Formula, Symmetry, System, Theory, Volume [Å³/atom], experiment
Zr2N, "R-3m, No. 166", -, DFT-PBEsol, 16, -
Al5InN4As2, "R3, No. 146", +2.4% isotropic strain within the (0001) plane, vdW-DF3-opt2, 17, -
Ru3Ta5, "Cmmm, No. 65", -, PET-OMat-S (machine-learned potential), 16, -
Al7GaN8, "Cmmm, No. 65", +1% isotropic strain within the (001) plane, DFT-r2SCAN, 9, -
Cu2O, Pn-3m, -, PET-OMAD-S (machine-learned potential), 13, volume 12.96 Å³/atom (diffraction)
RhKO2, "P63/mmc, No. 194", -, PET-OMAD-S (machine-learned potential), 12, -
Nb3TaP4, "Cm, No. 8", -, DFT-PBEsol, 16, -
NbAlO4, "F-43m, No. 216", -, DFT (LDA), 23, -
SrAsH, "P21/m, No. 11", -, LAK, 23, -
ZnCdO2, "I-42d, No. 122", -, DFT (LDA), 13, -
V3Zn6Al2Ga, C2/m, at 2 GPa, DFT-HSE06, 14, -
InBa3O5, "I4/mcm, No. 140", -, DFT-HSE06, 18, -